tetragonal LiGaGeSe₄ (I4̄)
functional: r2SCANh
volume per atom: 24.8 Å^3/atom

FeCo2Ga (P4/mmm)
functional: DFT-PBEsol
Poisson's ratio (Voigt–Reuss–Hill average): 0.319
longitudinal sound speed in the polycrystalline material: 6.009 km s⁻¹
vt (polycrystal): 3.098 km s⁻¹
Debye temperature from elastic constants: 461.2 K

η-manganese(II) nitride, opposite spins on successive (110) layers
functional: DFT-r2SCAN
electronic DOS in a window of about ±0.4 eV centered on the Fermi energy: 0.415 states/eV per atom
highest spin moment of any atom: 3.601 μ_B
energy relative to the FM-initialized state: -159.4 meV per Mn atom
observed: Mn3N2 (I4/mmm): ordered moment 3.4 μB (for Mn, 11 K, neutron powder diffraction)

monoclinic Pd₂AlSn (P2₁/c), ε_[001] = -1.6%, uniaxial
functional: DFT-PBEsol
volume per atom: 17.0 Å^3/atom

orthorhombic CaEuFe₄Si₄ (Cmmm), (010) biaxial strain, ε = -1%
functional: PBEsol+SOC
net magnetization: 0.90 Bohr magnetons per atom

Rb2CdPbTe4 (I-42m)
functional: DFT-PBEsol
elastic stiffness coefficient c11: 30.62 GPa
elastic stiffness coefficient c12: 11.35 GPa
elastic stiffness coefficient c13: 8.43 GPa
elastic stiffness coefficient c33: 39.72 GPa
longitudinal sound speed in the polycrystalline material: 2.081 km s⁻¹

triclinic C₆H₁₂N₂PdS₄ (P1̄), pressure: 4.5 GPa
functional: HSE06+D3
volume per atom: 9.3 Å^3/atom

rhombohedral ordered IrSbTe₀.₂₅S₀.₇₅ (R3)
functional: DFT-PBEsol
lowest ω_opt(Γ) (< 0 if imaginary): 95.00 cm-1
direction-averaged optical dielectric constant: 17.92
photon energy at which the absorption coefficient reaches 10 μm⁻¹: 1.650 eV
spectral reflectance at 589 nm: 50.17 %
refractive index n (λ = 589 nm): 5.404
k (589 nm): 1.540

tetragonal TiMoCo₃Pt₃ (P4̄m2), (001) biaxial strain, ε = -1.5%
functional: DFT-PBEsol
volume per atom: 13.0 Å^3/atom

monoclinic WCo₂ (C2/m), pressure: 6 GPa
functional: DFT-r2SCAN
volume per atom: 11.6 Å^3/atom

B2 RuGa (Pm-3m), +0.75% biaxial strain in the (001) plane
functional: DFT-PBEsol
remark: without LO-TO splitting
highest optical phonon frequency at Γ: 220 cm-1

karelianite (vanadium sesquioxide), (112̄0) biaxial strain, ε = -1%
functional: DFT-PBEsol
remark: doubtful
spectral reflectance at 589 nm: 50.73 %
refractive index n (λ = 589 nm): 2.245
k (589 nm): 2.774
refractive index n (λ = 193 nm): 2.327
k (193 nm): 1.063

tetragonal TaMoCo₅Ni (P4/mmm)
functional: PET-OMat-S (machine-learned potential)
lowest ω_opt(Γ) (< 0 if imaginary): 131.2 cm-1

A15 Ti₃Ir
functional: SevenNet-0 (machine-learned potential)
remark: doubtful: the cell is unstable against strain in DFT
longitudinal sound speed in the polycrystalline material: 4.949 km s⁻¹
vt (polycrystal): 1.861 km s⁻¹
Debye temperature from elastic constants: 250.6 K
observed: Debye temperature 239 K (polycrystal, calorimetric, T³ term of the low-temperature heat capacity)

coesite (SiO2) (C2/c)
functional: evGW@r2SCAN
computed bandgap energy: 9.65 eV
observed: SiO2 (amorphous, fused silica): band gap 8.9 eV

orthorhombic Ti₂V₂CN₃ (Cmmm), ε_[001] = +3.6%, uniaxial
functional: GFN1-xTB (tight binding)
energy difference ΔE with respect to the unstrained lattice: 7.953 meV per atom
uniaxial stress σ (positive in tension): 9.024 GPa

hexagonal Mg₂Y₂O₅ (P6₃/mmc)
functional: vdW-DF2
remark: doubtful
electron band mass: 0.43 m_0

wurtzite indium arsenide (P6₃mc), (101̄0) biaxial strain, ε = -0.8%
functional: GFN1-xTB (tight binding)
energy difference ΔE with respect to the unstrained lattice: 0.833 meV per atom
average in-plane stress (tensile positive): -0.597 GPa

Mn4FePtNi4 (P4mm)
functional: DFT-HSE06
E_form: -0.36 eV/atom

LiLa2O3H (Immm), +4.5% shear strain between [100] and [010]
functional: DFT-HSE06
computed bandgap energy: 3.17 eV

orthorhombic IrAuCu₄ (Pmmm)
functional: vdW-DF3-opt1
computed bandgap energy: 0.00 eV

rhombohedral Sr₂HfPbO₆ (R3)
functional: DFT-PBEsol
bulk modulus B0: 134 GPa

Sr3Sc2O7 (I4/mmm), -0.75% biaxial strain in the (001) plane
functional: MACE-MPA-0 (machine-learned potential)
volume per atom: 14.7 Å^3/atom

rhombohedral graphite (carbon), ε_[112̄0] = +1%, uniaxial
functional: rev-vdW-DF2
energy difference ΔE with respect to the unstrained lattice: 2.680 meV per atom
uniaxial stress σ (positive in tension): 9.936 GPa

orthorhombic WGe₂ (tungsten digermanide) (Pnma)
functional: DFT-r2SCAN
electronic DOS in a window of about ±0.4 eV centered on the Fermi energy: 0.123 states/eV per atom

Pd9CuSn2 (P4/mmm)
functional: DFT-PBEsol
volume per atom: 15.1 Å^3/atom

hexagonal Ba₅Ga₆ (P6̄m2), using the Ba₅Al₆ cell parameters
functional: DFT-HSE06
electronic DOS in a window of about ±0.4 eV centered on the Fermi energy: 0.506 states/eV per atom
shear modulus (VRH average): 17.63 GPa
aggregate Young's modulus Y (VRH): 42.32 GPa
elastic stiffness coefficient c11: 48.36 GPa
elastic stiffness coefficient c12: 7.25 GPa
elastic stiffness coefficient c13: 14.19 GPa

monoclinic K₂Hf₂O₅ (C2/m)
functional: MACE-MPA-0 (machine-learned potential)
bulk modulus B0: 49 GPa

monoclinic PdSiSe₃ (C2/m)
functional: DFT-HSE06
computed bandgap energy: 1.85 eV

hexagonal Sc₂SnN (P6₃/mmc)
functional: PET-MAD-S 1.6 (machine-learned potential)
lowest ω_opt(Γ) (< 0 if imaginary): 54.97 cm-1

orthorhombic CuAlSTe (Pmm2)
functional: DFT-r2SCAN
computed bandgap energy: 0.73 eV

Sc3SbTe2 (C2/m), C2/m order
functional: PET-OMat-S (machine-learned potential)
bulk modulus B0: 60 GPa